Formula & Symmetry & Case & Theory & Calculated band gap [eV] & experimental value \\
\hline
LiAg & No. 166 & on the lattice of LiCu & vdW-DF-cx & 0.00 & - \\
ordered In0.25Ga0.75S & No. 156 & - & PBE+D3(BJ) & 1.26 & - \\
Sc2GaAlO6 & R3 & +3% biaxial strain in the (0001) plane & LDA & 4.03 & - \\
wurtzite GaN & No. 186 & - & HSE06 & 2.98 & band gap 3.42 eV (direct) \\
TiMoS2Te2 & No. 156 & - & LDA & 0.00 & - \\
Ba2ZnMoO6 & Fm-3m & - & HSE06 & 3.48 & - \\
Na4FeO3 & Cc & spins ferromagnetic & WC & 0.49 & - \\
hcp Cu & - & -2.4% biaxial strain in the (11-20) plane & WC & 0.00 & unstrained Cu (Fm-3m): band gap 0 eV (a metal, no gap) \\
HfSSe & No. 156 & - & GW (G0W0@PBEsol) & 1.28 & - \\
γ-In2S3 & - & -2% biaxial strain in the (0001) plane & LDA (VWN) & 0.38 & In2S3 (γ, P-3m1): optical gap 1.88 eV (300 K, As-doped, absorption) \\
AlBNP & P-6m2 & +3% shear strain between [1-100] and [11-20] & LDA & 0.50 & - \\
ordered ZnSe0.5S0.5 & No. 115 & - & GW (G0W0@PBE) & 2.67 & - \\
Al2SeS & P-6m2 & - & PBE+D3(BJ) & 1.25 & - \\
rock salt PbTe & No. 225 & - & HSE06 & 1.01 & band gap 0.31 eV (rock salt, 300 K) \\
SnPbGe2 & P3m1 & - & PBE & 0.00 & - \\
AuScSn2O6 & No. 25 & at 5 GPa & PBEsol & 0.66 & - \\
Ga2SeTe2 & - & sheet & AM05 & 0.00 & - \\
In5AlSb6 & P-4m2 & at 6 GPa & HSE06@PBE & 1.19 & - \\
ScAlO3 & No. 161 & - & r2SCAN & 5.30 & - \\
Sn3P2 & No. 224 & on the lattice of Zn3P2 & PBEsol & 0.00 & - \\
CsCl-type SiRu & - & -1.6% biaxial strain in the (001) plane & r2SCAN & 0.00 & unstrained SiRu (P213): band gap 0.26 eV (electrical transport) \\
AgIn2 & I4/mmm & at 0.5 GPa & WC & 0.00 & AgIn2 (C16, I4/mcm) at ambient pressure: band gap 0 eV (a metal, no gap) \\
PtCu3 & Pm-3m & - & MS2 & 0.00 & band gap 0 eV (ordered L1_2, metallic, no gap) \\
β-SiC & - & - & HSE06@PBE & 2.28 & band gap 2.3 eV (β (cubic, 3C)) \\
Zr2Ge2TeO & P4mm & - & HSE06 & 0.00 & - \\
ordered Sn0.1Si0.4Ge0.5 & No. 8 & - & PBE0@PBE & 1.43 & - \\
Hf2GeO6 & Immm & - & HSE06 & 2.27 & - \\
ReNiP & No. 62 & - & PBEsol & 0.00 & - \\
ordered InP0.875Sb0.125 & No. 8 & - & PBE+D3(BJ) & 0.00 & - \\
Hf3ZrMoWN6 & No. 146 & +2.4% biaxial strain in the (0001) plane, other dimensions held & PBEsol & 0.00 & - \\
Co2TiAg & No. 25 & - & optB88-vdW & 0.00 & - \\
NaLiSiH6 & No. 216 & +0.5% uniaxial strain along [111] & PBE & 1.54 & - \\